Simulation summary

We ran HSE on KGaTe2 in Fdd2, #43 and found that its cell volume per atom is 37.1 A^3/atom. We ran r²SCAN on a (102)-oriented surface of ThCoC2 in Amm2, #38 (NSP calculation) and found that its γ_surf is 1.76 J m⁻². We ran r²SCAN on ZrTiInN in P-3m1, #164 and found that its magnetization M is 0.00 Bohr magnetons per atom. We ran r²SCAN on Li24AgNb7O32 in R3m and found that its E_f is -2.44 eV/atom. We ran r²SCAN on a (331)-oriented surface of Co3Al in Fm-3m, #225 and found that its vacuum work function is 4.64 eV. We ran r2SCAN+rVV10 on Ac6IrO12 in R-3, #148 (remark: the magnetic order is undecided) and found that its maximum magnetic moment on an individual atom is 1.23 Bohr magnetons and its μ0M is 0.11 T. We ran GGA-PBEsol on Ti2WPd in Fm-3m, #225 and found that its E_f is -0.30 eV/atom. When CaPd2Al3 in P6/mmm, #191 is calculated with r²SCAN, the cell volume per atom is 17.9 A^3/atom. In the lab, Ca3Al2O6 (Pm-3m) shows a volume of 13.43 Å³/atom (diffraction). We ran r²SCAN on Ca3Al2O6 in P1 and found that its cell volume per atom is 15.0 A^3/atom. We ran r2SCANh on Ga7Al24SbN32 in Cm, #8 and found that its magnetization M is 0.00 Bohr magnetons per atom. When Sr2Mg(PO4)2 in P21/c, #14 is calculated with r²SCAN, the E_f is -3.06 eV/atom. When Sr2MgWO6 (I4/m) is measured, the optical gap is 3.6 eV (at room temperature, from the onset of optical absorption). We ran HSE on Sr2MgWO6 in I4/m and found that its computed bandgap energy is 4.48 eV. We ran r²SCAN on SrMg9Ga3 in C2/m, #12 and found that its cell volume per atom is 22.1 A^3/atom. When the (151) surface of TbSnGe in Cmcm is calculated with r²SCAN, the vacuum work function is 3.62 eV. We ran r²SCAN on a (213)-oriented surface of pentatungsten trisilicide (W5Si3) in I4/mcm, #140 and found that its γ_surf is 1.95 J m⁻². When a (112)-oriented surface of HfCuGe2 in P4/nmm, #129 is calculated with r²SCAN, the γ_surf is 1.52 J m⁻². When GdBiS3 in Pnma, #62 is calculated with r²SCAN, the modulus of rigidity (G) is 26 GPa and the modulus of elasticity is 66 GPa. When Pd5Te2 in C2/m, #12 is calculated with r²SCAN, the magnetization M is 0.00 Bohr magnetons per atom. When a (010)-oriented surface of Y2AlSe in Cmcm, #63 is calculated with r²SCAN, the vacuum work function is 3.15 eV. When a (111)-oriented surface of YRu2B2 in Fddd, #70 is calculated with RPBE, the RPBE E_ads(H2O, molecular) is -0.79 eV. When a Co interstitial defect (Co_i) in Al2SnO5 in Cmcm, #63 is calculated with r2SCAN, against HSE06's band edges, the donor depth below Ec is 0.81 eV, the acceptor level position above Ev is 4.74 eV and the depth ΔE of the deepest defect level from the closer of Ec and Ev is 2.13 eV. When TmCuGa in Pnma, #62 is calculated with r²SCAN, the modulus of rigidity (G) is 58 GPa and the modulus of elasticity is 145 GPa. When Ni3(O2)4 in R-3, #148 (element: O, hole: whole) is calculated with r2SCAN, with a whole hole, the O K-edge XANES first-peak cross section (full core hole) is 3.792 Mb. We ran r²SCAN on Sr2ZnSi in Amm2 and found that its mean formation energy of a set of vacancies is 1.22 eV.